| Compound | Symmetry | Case | Functional | Calculated VBM–CBM gap [eV] | experimental value |
|---|---|---|---|---|---|
| YRuRhSn | F-43m | - | LDA | 0.00 | - |
| TaO2 | I41/a | (110) surface, 3.4 Å film | HSE06 | 0.00 | TaO2 (P42/mnm): band gap 0.3 eV (film, spectroscopic ellipsometry) |
| Sr3Mg2Zn7 | C2/m | (100) surface, 14.0 Å film | PBEsol | 0.00 | - |
| Mg2GaIn3O8 | R3m | - | LDA | 1.34 | - |
| Ag<sub>2</sub>SiSe<sub>3</sub> | P2<sub>1</sub>/c | (010) facet, 6.9-Å-thick slab | HSE06 | 2.36 | - |
| KPdH | Cmcm | (100) surface, 8.2 Å film | vdW-DF2 | 0.34 | - |
| CoCu<sub>2</sub>Al<sub>4</sub> | Cm | (010) facet, 5.5-Å-thick slab | HISS | 0.00 | - |
| LaIrAs2 | R-3m | (11-20) surface, 6.1 Å film | HSE06 | 0.00 | - |
| CsTiSeS2 | P-1 | (110) surface, 13.7 Å film | HSE06 | 1.15 | - |
| MgNb<sub>2</sub>S<sub>4</sub> | Pnnm | - | HSE06 | 0.95 | - |
| Al<sub>3</sub>PAs<sub>2</sub> | C2 | - | LDA | 1.21 | - |
| NaCd<sub>2</sub>InS<sub>4</sub> | I-42m | (100) facet, 15.1-Å-thick slab | HSE06 | 2.18 | - |